Computed values

## NiFe [Cm], -1% biaxial strain in the (001) plane
PBE results
magnetic moment per atom: 1.63 μ_B/atom
experimental value: unstrained Fe0.5Ni0.5 (alloy, Fm-3m): saturation moment per atom 1.56 μB (single crystal, 300 K, disordered, volume magnetization)

## MnFe4Co3 [Cmm2], +1.5% biaxial strain in the (001) plane
WC results
magnetic moment per atom: 2.11 μ_B/atom

## Fe2CoCu [P2/m], +1.2% biaxial strain in the (001) plane
LDA (VWN) results
magnetic moment per atom: 1.65 μ_B/atom

## FeSb [P63/mmc], spins alternating (10-10) planes
LDA results
magnetic moment per atom: 0.00 μ_B/atom

## Cs2NaFeF6 [Fm-3m]
LDA results
magnetic moment per atom: 0.50 μ_B/atom

## Mn2Ir4HgGe [R-3m], -3% biaxial strain in the (0001) plane
PBE results
magnetic moment per atom: 1.01 μ_B/atom

## LaNdH6 [R-3m]
LDA results
magnetic moment per atom: 0.39 μ_B/atom

## B2 MnPd [Pm-3m]
r²SCAN results
magnetic moment per atom: 0.00 μ_B/atom

## Sr2HgCrS4 [P4/mmm], +4.5% shear strain between [001] and [100]
PBEsol results
magnetic moment per atom: 0.00 μ_B/atom

## Mn6SnGeC2 [P4/mmm], -4.5% biaxial strain in the (001) plane, other dimensions held
PBE results
magnetic moment per atom: 0.55 μ_B/atom
experimental value: unstrained MnSn0.166667Ge0.166667C0.333333 (alloy, Pm-3m): saturation moment per atom 0.144 μB (1.8 K, isothermal magnetization M(H))

## fct FePt, +1.6% biaxial strain in the (001) plane
LDA results
magnetic moment per atom: 1.62 μ_B/atom
experimental value: unstrained FePt (P4/mmm): net moment 1.7 μB/atom

## layered LiNiO2, +3.6% biaxial strain in the (0001) plane, other dimensions held
PBE results
magnetic moment per atom: 0.25 μ_B/atom

## Nb3FeCo3B7 [Cmcm]
PBE results
magnetic moment per atom: 0.00 μ_B/atom

## NaZnCoF6 [P4_2nm]
r²SCAN results
magnetic moment per atom: 0.45 μ_B/atom

## Ni4B6O15 [R3]
r²SCAN results
magnetic moment per atom: 0.16 μ_B/atom

## cubic SrMnO3
optB88-vdW results
magnetic moment per atom: 0.00 μ_B/atom

## CaCrCl5 [C2/c]
PBEsol results
magnetic moment per atom: 0.43 μ_B/atom

## YFe6Ga6 [Immm]
PBE results
magnetic moment per atom: 0.82 μ_B/atom
experimental value: YFe6Ga6 (alloy, I4/mmm): saturation moment per atom 0.6615 μB (magnetization)

## Sr2TiRuO6 [P4/mmm]
AM05 results
magnetic moment per atom: 0.04 μ_B/atom

## ZrFe6Ge6 [P6/mmm], +1.5% shear strain between [1-100] and [11-20]
PBE results
magnetic moment per atom: 0.86 μ_B/atom

## PdFe [Pm-3m], on the lattice of CoFe
PBEsol results
magnetic moment per atom: 1.56 μ_B/atom
experimental value: unstrained Fe0.5Pd0.5 (alloy, Fm-3m): saturation moment per atom 1.586 μB

## VS2, two-dimensional structure, -1.2% biaxial strain in its plane
HSE06 results
remark: doubtful
magnetic moment per atom: 0.25 μ_B/atom

## La2NiAlO6 [C2/m]
PBE results
magnetic moment per atom: 0.10 μ_B/atom

## Bi2RuAlO6 [R-3]
rSCAN results
magnetic moment per atom: 0.10 μ_B/atom

## NbReS4 [P-6m2]
rVV10 results
magnetic moment per atom: 0.04 μ_B/atom

## BiTiO3 [P4mm]
rev-vdW-DF2 results
magnetic moment per atom: 0.11 μ_B/atom

## B1 NdS, +2.4% uniaxial strain along [001]
SCAN results
magnetic moment per atom: 1.77 μ_B/atom

## Ti2NbVO8 [Cmm2]
r²SCAN results
magnetic moment per atom: 0.17 μ_B/atom

## Ni7Au [Fm-3m], on the lattice of CuNi7
r²SCAN results
magnetic moment per atom: 0.60 μ_B/atom

## FeCo2Te4 [C2/m]
WC results
magnetic moment per atom: 0.20 μ_B/atom

## Pt6CoSi [P4/mmm], at 1.5 GPa
PBE results
magnetic moment per atom: 0.42 μ_B/atom

## Cu2MnGeS4 [Pmn2_1], +4.5% shear strain between [001] and [100]
TASK results
magnetic moment per atom: 0.62 μ_B/atom